Computed values

According to HSE06 hybrid DFT, Cd6Cu (space group R-3) has an atomic volume of 21 Å3/atom.

According to HSE03, AlNi4W (space group F-43m, cubic) (remark: doubtful) has an atomic volume of 12 Å3/atom.

At the BEEF-vdW level, CuF6Ru (space group P-31c, trigonal) shows a net spin moment of 0.4 μB/atom.

According to HSE06 hybrid DFT, AlGaO3 (space group Cmcm, orthorhombic) has a calculated E_g^dir of 4.645 eV. Experimentally, AlGaO3 (alloy, R-3c) has a band gap of 6.45 eV (film, XPS energy-loss onset).

According to DFT (PBEsol), ScPdAs2 (space group P4/nmm) has an elastic modulus C33 of 157.8 GPa, an elastic modulus C44 of 49.53 GPa, a VRH Poisson's ratio of 0.314, an aggregate compressional wave velocity V_P of 4.770 km/s, a transverse sound velocity v_t of the polycrystalline aggregate of 2.483 km/s and a Debye temperature from elastic wave velocities of 321.1 K.

According to PET-OMat-S (machine-learned potential), Co3NiSi4Y2 (space group C222, orthorhombic) has an atomic volume of 15 Å3/atom.

According to PBEsol+U+D3(BJ), cesium sodium indium chloride (Cs2NaInCl6) (space group Fm-3m, cubic) has a bulk modulus K of 26 GPa.

According to DFT-LDA, a sheet of NbSe2Cl2 has an E_vac − E_VBM of 5.5 eV.

At the HSE06 hybrid DFT level, GePb4STe4 (space group I4mm, tetragonal) shows a calculated band-gap energy of 0.7 eV.

At the r2SCAN meta-GGA level, Ag3Co4Ni (space group R-3m, rhombohedral) shows an atomic volume of 13 Å3/atom.

At the SevenNet-0 (machine-learned potential) level, Ba2CuFO2 (space group R-3m, rhombohedral) shows a Hill-averaged shear modulus G_H of 9.23 GPa, a Hill-averaged Young's modulus of 25.90 GPa, an elastic modulus C11 of 70.89 GPa, an elastic modulus C12 of 57.03 GPa, an elastic modulus C13 of 32.40 GPa and an elastic modulus C33 of 45.11 GPa.

According to r2SCAN meta-GGA, C5HfNbTa2Zr (space group Imm2, orthorhombic) ((001) biaxial strain, ε = -1.5%) has a maximum first-shell Ta–neighbour separation r_max of 2.248 Å and a strain along the (001) plane normal of 0.855 %.

According to PBEsol+SOC, FeO6RuSr (space group P-31c, trigonal) (remark: doubtful: the cells may be in different spin or electronic states, so their differences needn't come from the stated change) has a net spin moment of 0.0 μB/atom.

According to DFT (PBEsol), GeIn4O4 (space group Cmc2_1, orthorhombic) has a calculated E_g^dir of 0.657 eV.

At the HSE12s level, CuNbO3 (space group P2_1/c, monoclinic) ((001) biaxial strain, ε = +2%) shows an onset of the high-absorption region (α ≥ 10/μm) of 2.512 eV, a power reflection coefficient at 589 nm of 25.46 %, a n(589 nm) of 3.037, an extinction coefficient κ (λ = 589 nm) of 0.001, a n(193 nm) of 2.704 and an extinction coefficient κ (λ = 193 nm) of 1.097.

At the vdW-DF2 level, As4Ga3In3Sb2 (space group P3m1, trigonal) shows a softest optical mode frequency at q = 0 (negative if unstable) of 21.86 cm-1.

According to r2SCAN meta-GGA, ordered Zr0.5Ti2.5S4 (space group Cmmm, orthorhombic) (under uniaxial strain of -3% in the [001] direction) has a DOS within ~0.4 eV of E_F of 0.711 states/eV per atom and an applied uniaxial stress (σ > 0 for tension) of -4.250 GPa.

At the DFT (PBEsol) level, Ge2NbO14Sc3Sr3 (space group P321, trigonal) (remark: doubtful) shows a CBM effective mass of 4.70 m_0.

According to GLLB-SC, cubic calcium fluoride ((110) biaxial strain, ε = -3%) has a calculated band-gap energy of 13.0 eV. When unstrained CaF2 (fluorite, Fm-3m) is measured, the band gap is 12.0 eV.

According to DFT (PBEsol), ZnSe (space group Fm-3m) has a calculated band-gap energy of 0.0 eV. Experimentally, ZnSe (F-43m) has a band gap of 2.7 eV (bulk).

According to MACE-MPA-0 (machine-learned potential), LaMnCuP2 (space group F222) has an atomic volume of 17 Å3/atom.

According to r2SCAN meta-GGA, NiCuAl4 (space group P3m1) (-3% biaxial strain in the (10-10) plane, other dimensions held) has a calculated band-gap energy of 0.0 eV.

According to PET-OMat-S (machine-learned potential), Pd4Ni4Si3Ge (space group I4mm) has a softest optical mode frequency at q = 0 (negative if unstable) of 89.06 cm-1.

At the DFT (PBEsol) level, In6MoO12 (space group R-3) shows a low-frequency dielectric constant of 84.